With mBJ, we obtain for Sr₂HfSnO₆ (space group C2/m, #12) (pressurized to 8 GPa) (remark: doubtful) a harmonic average of the effective mass of holes over crystal directions of 2.401 m_e.
Calculations on LaNbO4 (space group P-4m2) with revTPSS (remark: doubtful) yield a conduction-band effective mass of 0.67 m_e.
Calculations on VN (vanadium mononitride) (space group P6₃/mmc, #194) with PBE yield a D(E) averaged from about 0.4 eV below to about 0.4 eV above EF of 0.457 states/eV per atom.
With PET-MAD-S 1.6 (machine-learned potential), we obtain for Nb₂CN (space group Imm2, #44) (-1.5% biaxial strain parallel to (010)) a cell volume per atom of 11.0 Å^3/atom.
Calculations on Ni₂GeSi (space group Pmn2₁, #31) (+2% biaxial strain parallel to (010)) with PBE yield a distance from germanium to the furthest atom in its first coordination sphere of 2.801 Å and an out-of-plane strain ε⊥ for the (010) orientation of -1.788 %.
Calculations on Cs₂Ge₂Cl₃Br₃ (space group P4mm, #99) with PET-OMat-S (machine-learned potential) yield a formation enthalpy of -1.37 eV/atom.
With PBEsol, we obtain for CdZn5OTe5 (space group P3m1) a cell volume per atom of 26.1 Å^3/atom.
With SevenNet-l3i5 (machine-learned potential), we obtain for ZrTi5N6 (space group C2/m) (+2% biaxial strain in the (001) plane, other dimensions held) a total energy per atom referenced to zero strain of 16.07 meV per atom and an average in-plane normal stress (+ tensile, − compressive) of 12.27 GPa.
With MEAM (force field), we obtain for MnFe₃ (space group C2/m, #12) a cell volume per atom of 11.9 Å^3/atom.
With PET-OMat-S (machine-learned potential), we obtain for VNbC2 (space group P-6) a stiffness matrix element C44 of 109.6 GPa, a Poisson's ratio (Hill) of 0.321, a polycrystalline longitudinal sound velocity of 7.585 km s⁻¹, a S-wave velocity of the polycrystalline material of 3.891 km s⁻¹ and an elastic Debye temperature θD of 581.4 K.
With PBE+D3(BJ), we obtain for InGaSeS (space group P3m1, #156) (pressurized to 4 GPa) a calculated lowest direct bandgap of 0.797 eV.
With r2SCAN, we obtain for Co2FeSi (space group Fm-3m) a mean Fermi speed of 8.560 10⁵ m/s and a largest local magnetic moment (spin contribution) of 3.097 μB. As measured, Co2FeSi (Fm-3m) has an ordered moment of 2.6 μB (L2_1 full Heusler, for Fe, 300 K, XMCD at L2).
With WC, we obtain for CoCuAl₂ (space group R3m, #160) a D(E) averaged from about 0.2 eV below to about 0.2 eV above EF of 0.774 states/eV per atom, a mean Fermi speed of 3.085 10⁵ m/s, a degree of spin polarisation around EF of -49.21 % and a largest local magnetic moment (spin contribution) of 1.054 μB.
Calculations on TiCd₂ (space group P6₃/mmc, #194) with SevenNet-0 (machine-learned potential) yield a cell volume per atom of 20.0 Å^3/atom.
With PET-OMat-S (machine-learned potential), we obtain for Pt₂Co₃AgAl₆ (space group P3̄m1, #164) an incompressibility of 153 GPa.
With PBEsol, we obtain for YGaN₂ (space group P3̄m1, #164) a lowest optical-branch frequency at the BZ center (negative for an imaginary mode) of -223.3 cm-1.